First-principles data

Within AM05, Co4N (Pm-3m) (+1.5% biaxial strain in the (111) plane) is found to have a net magnetic moment μ of 1.24 μ_B/atom.

Within DFT (LDA), ScRhFeCd (F-43m, no. 216) is found to have a net magnetic moment μ of 0.42 μ_B/atom.

Within DFT-PBEsol, Mn<sub>2</sub>CoAl (F-43m, no. 216) (-1.5% biaxial strain parallel to (110)) (remark: doubtful) is found to have a net magnetic moment μ of 0.50 μ_B/atom. When unstrained Mn2CoAl (F-43m) is measured, the saturation moment per atom is 0.5 μB (polycrystal, 5 K, SQUID magnetometry).

cubic strontium ferrate(IV) (+3% biaxial strain parallel to (110)) was studied in SOGGA, where its net magnetic moment μ equals 0.69 μ_B/atom. Experimentally, unstrained SrFeO3 (Pm-3m) has a saturation moment per atom of 0.7 μB (in a saturating field, 4 K, pulsed-field magnetization along [111]).

Within hybrid DFT (HSE06), L12 FePt<sub>3</sub> (uniaxial strain ∥ [110]: -1.5%) (remark: not the ground state) is found to have a net magnetic moment μ of 1.33 μ_B/atom. Experiment gives unstrained Fe0.25Pt0.75 (alloy, Fm-3m) a saturation moment per atom of 0.94 μB (4.2 K, magnetization).

BaVNiP<sub>2</sub> (I-4m2, no. 119) (under biaxial strain of +1.6% in the (110) plane, other dimensions fixed) was studied in mTASK, where its net magnetic moment μ equals 0.22 μ_B/atom.

Within LDA (VWN), Co<sub>4</sub>Zn (I4/m, no. 87) (pressurized to 16 GPa) is found to have a net magnetic moment μ of 1.10 μ_B/atom.

SrMoF6 (R-3) was studied in DFT (r2SCAN), where its net magnetic moment μ equals 0.25 μ_B/atom.

cubic BaFeO<sub>3</sub> (Pm-3m, no. 221) (under biaxial strain of +2.4% in the (111) plane, other dimensions fixed) was studied in DFT (LDA), where its net magnetic moment μ equals 0.69 μ_B/atom. Experiment gives unstrained BaFeO3 (cubic perovskite, Pm-3m) a saturation moment per atom of 0.7 μB (powder, in a saturating field, magnetisation).

Within AM05, Mn2SnSe4 (P2/m) is found to have a net magnetic moment μ of 0.00 μ_B/atom.

Rb<sub>2</sub>TaMnF<sub>6</sub> (Fm-3m, no. 225) was studied in DFT-PBEsol (remark: doubtful: a reported test of magnetic order or of stability may not show what is said of it), where its net magnetic moment μ equals 0.21 μ_B/atom.

Within DFT (r2SCAN), MoWO<sub>4</sub> (P4/mmm, no. 123) (remark: doubtful) is found to have a net magnetic moment μ of 0.67 μ_B/atom.

TiAg<sub>3</sub> (P6<sub>3</sub>/mmc, no. 194) was studied in PBEsol+SOC, where its net magnetic moment μ equals 0.23 μ_B/atom.

Within DFT (r2SCAN), Ni<sub>7</sub>Ge (Fm-3m, no. 225) is found to have a net magnetic moment μ of 0.47 μ_B/atom.

Within hybrid DFT (HSE06), Fr<sub>2</sub>CuF<sub>5</sub> (P4/mmm, no. 123) is found to have a net magnetic moment μ of 0.25 μ_B/atom.

Within vdW-DF-cx, Cu<sub>2</sub>NiPbO<sub>4</sub> (P2/m, no. 10) (remark: not the ground state) is found to have a net magnetic moment μ of 0.24 μ_B/atom.